formula  symmetry  measured  functional  average volume per atom [Å3/atom]
HfSiS  P4/nmm  volume 16.52 Å³/atom (diffraction)  DFT (PBEsol)  16.2